First-principles data

As measured, ZrSiO4 (I41/amd) has a volume of 10.90 Å³/atom (diffraction). Within DFT (LDA), ZrSiO₄ (zirconium(IV) silicate) (space group #65) is found to have a volume per atom of 10.0 Å³/atom.
Within PET-OMat-S (machine-learned potential), Ga₇N₆Sb (space group #160) is found to have a volume per atom of 14.7 Å³/atom.
In the lab, TaNO (P21/c) at ambient pressure shows a volume of 10.66 Å³/atom (diffraction). Within hybrid DFT (HSE06), β-TaNO (at 15 GPa) is found to have a volume per atom of 10.1 Å³/atom.
Mg₃Pt₂Sn₂ (space group #166) was studied in optPBE-vdW, where its volume per atom equals 20.1 Å³/atom.
Within SevenNet-l3i5 (machine-learned potential), RbLiGeF₆ (space group #149) (+3% biaxial strain in the (11-20) plane) is found to have a volume per atom of 16.8 Å³/atom.
ordered IrAl₀.₅Ga₀.₅ (space group #225) was studied in DFT (LDA), where its volume per atom equals 13.4 Å³/atom.
Within MACE-MPA-0 (machine-learned potential), Ni₂AgAl₃ (space group #156) is found to have a volume per atom of 14.2 Å³/atom.
Within OFR2, V4Fe5Ge (space group P4/mmm) is found to have a volume per atom of 11.6 Å³/atom.
VGe₂ (vanadium digermanide) (space group #180) was studied in MS2, where its volume per atom equals 14.3 Å³/atom.
As measured, SiBr4 (P21/c) has a volume of 33.91 Å³/atom (147 K, diffraction). SiBr4 (space group C2/c) was studied in r2SCAN+D3(BJ), where its volume per atom equals 33.5 Å³/atom.
Sc2HfZr2Co2 (space group P1) was studied in PET-OMat-S (machine-learned potential), where its volume per atom equals 19.5 Å³/atom.
TiVGe₄ (space group #22) was studied in DFT (PBEsol), where its volume per atom equals 14.9 Å³/atom.